DFT results

| Crystal | Space group | System | Functional | Remark | Result | experiment |
|---|---|---|---|---|---|---|
| Mg3Cu2 | P-3m1 | in the unit cell of Mg3Zn2 | HSEsol+SOC | - | density of states within about 0.2 eV of the Fermi level 0.438 states/eV per atom | - |
| beta-MoB2 | - | under an applied pressure of 5 GPa | optB86b-vdW | - | density of states within about 0.2 eV of the Fermi level 0.311 states/eV per atom | - |
| NiCuIn | Imma | - | TM | - | density of states within about 0.2 eV of the Fermi level 0.434 states/eV per atom | - |
| MnAu2 | I4/mmm | - | HSE06 | - | density of states within about 0.2 eV of the Fermi level 0.307 states/eV per atom; spin polarisation near the Fermi level -20.38 %; largest spin moment on one atom 4.421 μB | ordered moment = 3.5 μB (for Mn) |
| HfTiAu2 | P4mm | - | PBEsol+SOC | - | density of states within about 0.2 eV of the Fermi level 0.544 states/eV per atom; mean Fermi velocity 4.121 10⁵ m/s | - |
| TaW2MoP4 | C2 | - | WC | - | density of states within about 0.2 eV of the Fermi level 0.501 states/eV per atom | - |
| GaAlPN | Pmm2 | - | TM | doubtful: the cell isn't fully relaxed | density of states within about 0.2 eV of the Fermi level 0.063 states/eV per atom | - |
| MgScCu2 | Fm-3m | - | HSE06 | - | density of states within about 0.2 eV of the Fermi level 0.560 states/eV per atom; mean Fermi velocity 6.144 10⁵ m/s; shear modulus (Hill average) 35.89 GPa; Young's modulus (Hill average) 93.48 GPa; elastic constant C11 111.0 GPa; elastic constant C12 62.73 GPa | - |
| TaRh2B4 | Immm | - | rVV10 | - | density of states within about 0.2 eV of the Fermi level 0.222 states/eV per atom | - |
| LaZr2Ir2 | I4/mmm | - | r²SCAN | - | density of states within about 0.2 eV of the Fermi level 0.710 states/eV per atom; Drude plasma energy (mean over directions) 3.485 eV; Drude plasma energy (in the basal plane) 3.706 eV; Drude plasma energy (along c) 2.994 eV; resistivity times mean free path, ρλ (mean over directions) 17.09 10⁻¹⁶ Ω m²; resistivity times mean free path, ρλ (in the basal plane) 15.53 10⁻¹⁶ Ω m² | - |
| Zr6MoSn | Pm-3 | - | optB88-vdW | - | density of states within about 0.2 eV of the Fermi level 1.653 states/eV per atom | - |
| Ti4ZnInO2 | P-6m2 | -1.2% biaxial strain in the (10-10) plane | r²SCAN | - | density of states within about 0.2 eV of the Fermi level 0.648 states/eV per atom; energy relative to the unstrained cell 3.149 meV/atom; mean in-plane stress, positive in tension -3.223 GPa | - |